## C5H4N2S2 (P21/m)
r2SCAN+D3(BJ) results
computed minimum vertical band gap: 0.776 eV

## CdH12TeO9 (R3), at the lattice parameters of MgH12TeO9
DD-RSH-CAM results
computed minimum vertical band gap: 7.455 eV

## LaYO3 (R-3), under 9 GPa
DD-r2SCANH results
computed minimum vertical band gap: 6.795 eV

## rock-salt BaS (Fm-3m), +2.4% equibiaxial strain in (111), other strain components zero
HSE06 results
computed minimum vertical band gap: 3.365 eV
expt.: unstrained BaS (NaCl structure, Fm-3m): smallest direct gap 3.94 eV (2 K, at X)

## MgZnSSe (Pm), +1.6% equibiaxial strain in (001), other strain components zero
r²SCAN results
computed minimum vertical band gap: 2.529 eV

## Sr3MoO6 (P2_1/c), biaxial ε∥ = +1%, (100) plane
GGA-PBEsol results
computed minimum vertical band gap: 2.508 eV

## C4H12F4O2Se2Sn2 (P-1)
LDA results
computed minimum vertical band gap: 3.819 eV

## NbVO5 (P4/nmm), +2% uniaxial strain along [001]
evGW@r2SCAN results
computed minimum vertical band gap: 4.116 eV

## CsSb (P21/c)
HSE06@PBE results
computed minimum vertical band gap: 1.105 eV
expt.: CsSb (P212121): band gap 0.8 eV

## stannite-type Cu2ZnGeS4, +3% [001]/[100] shear strain
SOGGA results
computed minimum vertical band gap: 0.439 eV
expt.: unstrained Cu2ZnGeS4 (stannite, I-42m): band gap 2.25 eV (300 K, direct)

## SrBi2O6 (P-31m), +2% uniaxial strain along [11-20]
HSE06 results
computed minimum vertical band gap: 2.738 eV
median photon energy hν for optical transitions: 8.577 eV

## SiBi4Te7 (P-3m1), biaxial ε∥ = +0.75%, (0001) plane
HSE06 results
computed minimum vertical band gap: 0.868 eV

## MoCl6 (P-31m), at 2 GPa
mBJ results
computed minimum vertical band gap: 1.427 eV

## Mg4Ta2O9 (P321)
HSE06 results
computed minimum vertical band gap: 2.494 eV

## Y2ScAlO6 (C2/m)
CAM-B3LYP results
computed minimum vertical band gap: 9.130 eV

## La2CCl2 (P-3m1)
LDA+U results
computed minimum vertical band gap: 0.241 eV

## C6H4Br2O2Se (Pc), under 1.5 GPa
DD-r2SCANH results
computed minimum vertical band gap: 5.170 eV

## Hf4Te3SeH4I4 (R3m)
HSE06 results
computed minimum vertical band gap: 2.632 eV

## AuBiTe (C2/c), biaxial ε∥ = +0.8%, (001) plane
PBEsol0 results
computed minimum vertical band gap: 1.417 eV
total energy per atom referenced to zero strain: 1.027 meV atom⁻¹
mean in-plane stress σ∥ (positive = tensile): 0.720 GPa

## Al8As3Sb5 (R3m)
GGA-PBEsol results
computed minimum vertical band gap: 0.462 eV

## BaHfAs2O8 (P-3m1)
HSE06 results
computed minimum vertical band gap: 5.940 eV

## KAlSe2 (I4/mcm), biaxial ε∥ = -2.4%, (001) plane
r²SCAN results
computed minimum vertical band gap: 3.673 eV

## Sr4PBr5 (C2/m)
GGA-PBEsol results
computed minimum vertical band gap: 1.938 eV

## Y2CS (R-3m)
LAK results
computed minimum vertical band gap: 0.542 eV

## Ce2ZrO6 (P-3m1)
optB86b-vdW results
computed minimum vertical band gap: 1.816 eV

## Cs2UO4 (Cmmm)
HSE06 results
computed minimum vertical band gap: 4.017 eV

## COS (R3m), +2% biaxial strain in the (10-10) plane, other dimensions held
HSE06+D3 results
computed minimum vertical band gap: 6.427 eV

## CdI2-type SiS2 (P-3m1), under 2 GPa
M06-2X results
computed minimum vertical band gap: 5.157 eV

## Pb2SeS (P4/mmm), +4.5% shear strain between [001] and [110]
HSE06 results
computed minimum vertical band gap: 0.546 eV
total energy per atom referenced to zero strain: 3.540 meV atom⁻¹
shearing stress (τ): 0.900 GPa
expt.: unstrained PbS0.5Se0.5 (alloy, Fm-3m): band gap 0.33 eV (300 K)

## Na4TeO5 (I4)
TPSSh results
computed minimum vertical band gap: 3.233 eV

## Sc2GeO5 (C2/c)
WC results
computed minimum vertical band gap: 4.264 eV

## LaTlInYSe4 (P2/m), at the lattice parameters of LaTlInBiSe4
HSE06 results
computed minimum vertical band gap: 1.798 eV